Compound  Symmetry  System  Method  Average electron effective mass [m₀]  lab value
W2Mo2S3Se5  P3m1  -  GLLB-SC  0.61  -
ordered In0.125Ga0.875Sb  P3m1  -  LAK  0.13  -
MgZnAl4O8  F-43m  -  DFT-PBEsol  0.36  -
SnSiO4  P2  +2.4% biaxial strain in the (100) plane  DFT-PBEsol  0.48  -
GaAlSe3  Cm  -  DFT-PBEsol  0.18  -
ZrSnPt2S8  C2/m  -  GFN1-xTB (tight binding)  0.52  -
ZnS  P3m1  -3.6% uniaxial strain along [0001], other dimensions held  DFT-PBEsol  0.18  unstrained ZnS (F-43m): electron mass 0.2 m_e (infrared cyclotron resonance in pulsed fields)
Zr3Hf2O10  C2/m  -  SCAN  0.92  -